| formula | symmetry | case | functional | remark | result | lab value |
|---|---|---|---|---|---|---|
| NaGdAg6V8O8F32 | P1, no. 1 | - | DFT-r2SCAN | - | density 4.51 g/cm³; energy above competing phases 24 meV/atom; cohesive energy 4.66 eV/atom | - |
| NaHf2RuO7 | Cmcm, no. 63 | - | DFT-r2SCAN | - | volume 11.7 Å³ per atom | - |
| Ti5Ge4 | P63/mcm, no. 193 | pH: 7 | a Pourbaix diagram (r2SCAN, with tabulated energies of ions and oxides) | - | driving force to decompose in water at pH 7 and 1.23 V 6.83 eV per atom; share of its atoms other than O and H that dissolve or leave as gas at pH 7 and 1.23 V 44 %; volume of the solids with oxygen that it turns into at pH 7 and 1.23 V, over its own 1.1 | - |
| Y4AgGe2Si3 | R-3m, no. 166 | (10-14) facet | DFT-r2SCAN | - | surface energy 1.09 J/m² | - |
| bixbyite neodymium oxide | - | - | DFT-r2SCAN | - | bulk modulus 133 GPa | Nd2O3 (A-type hexagonal, P-3m1): bulk modulus 135.6 GPa (298 K, EDXRD) |
| CsNi25Sn5Te10 | P4/m, no. 83 | - | r2SCAN+rVV10 | - | largest atomic moment 0.31 μB; magnetisation 0.00 T; size of the spin polarisation at Fermi level 0.00 %; lead of parallel spins over the best other order -8 meV per magnetic atom | - |
| EuIn17SbSe8S9 | P3m1, no. 156 | - | r2SCAN+rVV10 | - | volume 31.8 Å³ per atom | - |
| YZr2N | P-3m1, no. 164 | - | DFT-r2SCAN | - | bulk modulus 103 GPa | - |
| Zn2GaPN4 | I-4, no. 82 | - | r2SCAN+rVV10 | - | magnetic moment 0.00 μB per atom | - |
| W3Al5B | Cmcm | - | DFT-r2SCAN | - | volume 13.9 Å³ per atom | - |
| CsIn4As3Se2 | C2/c, no. 15 | - | r2SCAN+rVV10 | - | bulk modulus 36 GPa | - |
| Sb4Te | P-3m1, no. 164 | - | r2SCAN+D4 | - | formation energy -0.04 eV per atom | - |
| Ru4Pt2Ga7 | I4/mmm, no. 139 | - | DFT-r2SCAN | - | density 11.75 g/cm³; energy above competing phases 59 meV/atom; cohesive energy 4.78 eV/atom; states at Fermi level 0.28 per eV per atom | - |
| Cu3SeI2 | Imm2, no. 44 | (011) facet | DFT-r2SCAN | - | surface energy 0.21 J/m² | - |
| Zr4Pb2C3 | R-3m | - | DFT-r2SCAN | - | density 8.54 g/cm³; energy above competing phases 55 meV/atom; cohesive energy 6.46 eV/atom; states at Fermi level 0.29 per eV per atom | - |
| TlSbSi2Se6 | P-1, no. 2 | - | r2SCAN+rVV10 | - | volume 30.1 Å³ per atom | - |
| Be8Hf9Te8 | P-3m1, no. 164 | (0001) facet | PET-MAD | - | adsorption energy of whole CH4 by a learned potential, which relaxed the structures -0.42 eV | - |
| Ba3YCu4O8 | P4/mmm, no. 123 | - | DFT-r2SCAN | the magnetic order is undecided | magnetic moment 0.02 μB per atom | - |
| Cs2AlAsS | C2/m, no. 12 | - | HSE06+D3 | - | computed least direct gap 2.99 eV; computed band gap with spin-orbit coupling 2.93 eV; density 4.19 g/cm³; energy above competing phases 12 meV/atom | - |
| LaPd2 | Fd-3m, no. 227 | - | DFT-r2SCAN | - | magnetic moment 0.00 μB per atom | - |
| Sr2Bi2O5 | Pnma, no. 62 | - | DFT-r2SCAN | - | volume 19.0 Å³ per atom | - |
| Mg4VO5 | R-3m, no. 166 | point defect v_Mg^{0}, Mg-rich | DFT-r2SCAN | - | formation energy 1.79 eV | - |
| ullmannite-type IrSbS | - | (100) facet | r2SCAN+rVV10 | - | surface energy 1.52 J/m² | - |
| NaSnP | R3m, no. 160 | - | the RPA on parting layers (on PBEsol's orbitals, with r2SCAN+rVV10's spacing and relaxation) | - | exfoliation energy by the RPA 74.1 meV/Å² | - |
| Ca3Pt2 | P4/mbm | - | DFT-r2SCAN | - | formation energy -0.87 eV per atom | - |
| Hf3CN2 | Immm | interstitial He | DFT-r2SCAN | - | binding energy of one added He atom -4.26 eV; volume that one added He atom takes up 5.7 Å³; change of the cell's net moment with one He atom added 0.00 μB | - |
| Na6Ag4Mg5Si5O20 | Pc, no. 7 | - | DFT-HSE06 | - | computed band gap 3.45 eV | - |
| Mn11Ge8 | Pnma, no. 62 | (100) facet | DFT-r2SCAN | - | surface energy 1.24 J/m² | - |
| TiNiCu2 | Pmmn | - | DFT-r2SCAN | - | mean energy of a set of vacancies 1.56 eV | - |
| NaAgGa2O4 | Pc | Zn on Ga's site | derived from HSE06, and from the study of a defect (r2SCAN, against HSE06's band edges, with one trapped carrier's self-interaction removed) | - | distance of the dopant's acceptor level from the nearer band edge 1.28 eV | - |
| Ag2Al2Te3Se | C2, no. 5 | - | a fit to the RPA's screening (on r2SCAN's bands) | - | inverse range of the screening 1.17 Å⁻¹ | - |
| Li2AgAlAs2 | I-42d | - | DFT-HSE06 | - | computed least direct gap 1.67 eV; computed band gap with spin-orbit coupling 1.61 eV | - |